Simulation summary

We ran optB86b-vdW+SOC on tetragonal Heusler MnRh2Sb and found that its electronic DOS in a window of about ±0.2 eV centered on the Fermi energy is 0.363 states/eV per atom, its maximum spin magnetic moment on a single atom is 3.557 μ_B and its max. abs. orbital moment on a single atom is 0.037 μ_B.
We ran LDA on Ti2CoCu in #123 (constrained to the Ti2CoAu lattice) and found that its electronic DOS in a window of about ±0.2 eV centered on the Fermi energy is 1.515 states/eV per atom, its average Fermi velocity is 1.888 10⁵ m/s, its spin polarization P close to the Fermi level is 6.77 % and its maximum spin magnetic moment on a single atom is 0.410 μ_B.
When Ta3B4 in #71 (+2.4% biaxial strain parallel to (001), zero out-of-plane strain) is calculated with r2SCAN, the electronic DOS in a window of about ±0.2 eV centered on the Fermi energy is 0.269 states/eV per atom, the ΔE vs. the undeformed cell is 25.86 meV atom⁻¹ and the mean biaxial stress (tension positive) is 15.89 GPa.
When Sr2Au2Bi in #65 is calculated with HSEsol, the electronic DOS in a window of about ±0.2 eV centered on the Fermi energy is 0.229 states/eV per atom.
We ran rSCAN on Sr2Pd4As3Pb in #115 (-2.25% biaxial strain parallel to (110), zero out-of-plane strain) and found that its electronic DOS in a window of about ±0.2 eV centered on the Fermi energy is 0.513 states/eV per atom.
We ran OFR2 on W in Pm-3n (-2% uniaxial strain along [111]) (remark: doubtful: the average over energy may be far from the value at the Fermi level itself, and can even change the other way) and found that its electronic DOS in a window of about ±0.2 eV centered on the Fermi energy is 0.355 states/eV per atom.
Experiment gives unstrained FeNi (alloy, Fm-3m) an ordered moment of 2.6 μB (for Fe, neutron diffuse scattering). When FeNi in #51 (constrained to the FePd lattice) is calculated with mBEEF, the electronic DOS in a window of about ±0.2 eV centered on the Fermi energy is 0.789 states/eV per atom, the average Fermi velocity is 3.422 10⁵ m/s, the spin polarization P close to the Fermi level is -63.73 % and the maximum spin magnetic moment on a single atom is 3.186 μ_B.
When Nb3Ru4Al in #166 (constrained to the Nb3Ru4In lattice) is calculated with HSE06 (remark: doubtful: the average over energy may be far from the value at the Fermi level itself, and can even change the other way), the electronic DOS in a window of about ±0.2 eV centered on the Fermi energy is 0.603 states/eV per atom.